When InGa2N2As [P3m1, no. 156] (pressure: 6 GPa) is calculated with DFT (r2SCAN), the mean atomic volume is 15.0 Å^3/atom. When TiN [P6_3/mmc, no. 194] is calculated with PET-OMat-S (machine-learned potential), the mean atomic volume is 9.9 Å^3/atom. Measurements on TiN (Fm-3m) find a volume of 9.51 Å³/atom (diffraction). We ran PET-OMAD-S (machine-learned potential) on Sn2Si3Ge5 [Cm] (+1.2% biaxial strain in the (100) plane) and found that its mean atomic volume is 24.2 Å^3/atom. We ran rigid-ion Morse (force field) on Ca2TiSiO6 [P4/mmm, no. 123] (-1.5% strain applied along the [001] axis) and found that its mean atomic volume is 10.4 Å^3/atom. In experiments on unstrained Ca2TiSiO6 (Fm-3m), the volume is 10.17 Å³/atom (diffraction). When half-Heusler TiCoSb is calculated with DFT (r2SCAN), the mean atomic volume is 16.7 Å^3/atom. We ran PBEsol+U on BaMgHfTiO6 [F-43m, no. 216] and found that its mean atomic volume is 12.9 Å^3/atom. We ran DFT (PBEsol) on ordered Cd0.5Zn0.5S [P3m1, no. 156] and found that its mean atomic volume is 22.0 Å^3/atom. We ran DFT-LDA on Na4IrO4 [I4/m, no. 87] and found that its mean atomic volume is 12.5 Å^3/atom. When BaSrTi2O6 [Fm-3m, no. 225] (biaxial ε∥ = -3%, (111) plane) is calculated with DFT (PBEsol), the mean atomic volume is 11.8 Å^3/atom. When CdO [P4_2/mnm, no. 136] is calculated with LAK, the mean atomic volume is 17.9 Å^3/atom. Measurements on CdO (Fm-3m) find a volume of 12.94 Å³/atom (diffraction). When rock-salt ZrC [Fm-3m, no. 225] is calculated with DFT (r2SCAN), the mean atomic volume is 13.0 Å^3/atom. Experimentally, ZrC (Fm-3m) has a volume of 12.98 Å³/atom (298 K, diffraction). We ran PET-OMat-S (machine-learned potential) on SrFe2ZrO6 [R32, no. 155] and found that its mean atomic volume is 11.9 Å^3/atom. When Sn5Ge [Cm, no. 8] is calculated with PET-MAD-S 1.6 (machine-learned potential), the mean atomic volume is 33.4 Å^3/atom. We ran PBE+U on RbNiNb2O7 [Pmc2_1, no. 26] and found that its mean atomic volume is 14.2 Å^3/atom. We ran PBE+D3(BJ) on CdGa2As2 [Cmmm] (at 4 GPa) and found that its mean atomic volume is 19.2 Å^3/atom. We ran DFT (PBE) on CdHg2Te3 [C2, no. 5] (+1.5% strain applied along the [100] axis) and found that its mean atomic volume is 34.2 Å^3/atom. When NaH6SeO6F [R3, no. 146] is calculated with SevenNet-0 (machine-learned potential), the mean atomic volume is 9.1 Å^3/atom. When Ti2W2Cu [Cm, no. 8] (+1% strain applied along the [010] axis) is calculated with DFT (PBEsol), the mean atomic volume is 15.1 Å^3/atom. We ran DFT (PBEsol) on ordered In0.75Ga0.25As [Pmm2, no. 25] and found that its mean atomic volume is 26.8 Å^3/atom. We ran LAK on In2Ga2SeTe3 [Fmm2, no. 42] (pressure: 1.5 GPa) and found that its mean atomic volume is 31.2 Å^3/atom. When Sn3SeTe2 [P-3m1] is calculated with DFT (PBEsol), the mean atomic volume is 29.4 Å^3/atom. When InGa7PAs7 [Cm, no. 8] is calculated with MACE-MPA-0+D3(BJ) (machine-learned potential), the mean atomic volume is 23.3 Å^3/atom. We ran DFT (PBEsol) on TiCoNi2Al2 [P3m1] (+2% biaxial strain in the (0001) plane) and found that its mean atomic volume is 12.4 Å^3/atom. When RuCuAl4 [P2_1/m, no. 11] (-3% strain applied along the [001] axis) is calculated with DFT (PBEsol), the mean atomic volume is 15.8 Å^3/atom. When W3MoS2Se6 [P3m1, no. 156] is calculated with GFN1-xTB (tight binding), the mean atomic volume is 18.5 Å^3/atom. When ordered AlSe0.75S0.25 [P3m1, no. 156] (biaxial ε∥ = +1.6%, (0001) plane) is calculated with PBE+D3(BJ), the mean atomic volume is 24.2 Å^3/atom. When MoSiC2 [Pm, no. 6] (Pm configuration, 50% heteroatomic pairs) is calculated with DFT (PBE), the mean atomic volume is 11.7 Å^3/atom. When LaAgO3 [R-3c, no. 167] (initial structure: R3c) is calculated with SevenNet-l3i5 (machine-learned potential), the mean atomic volume is 14.0 Å^3/atom. We ran DFT-LDA on nickeline (NiAs) [P63/mmc] (at 15 GPa) and found that its mean atomic volume is 12.5 Å^3/atom. Experiment gives NiAs (P63/mmc) at ambient pressure a volume of 14.07 Å³/atom (diffraction). We ran PET-MAD-S 1.6+D3(BJ) (machine-learned potential) on Mo2S2SeTe [P3m1, no. 156] and found that its mean atomic volume is 20.1 Å^3/atom. When TiRuO3 [R3c, no. 161] (pressure: 2.5 GPa) is calculated with PW91, the mean atomic volume is 10.3 Å^3/atom. We ran DFT (PBE) on ordered Hf0.2Zr0.8Se2 [R-3m, no. 166] and found that its mean atomic volume is 23.7 Å^3/atom.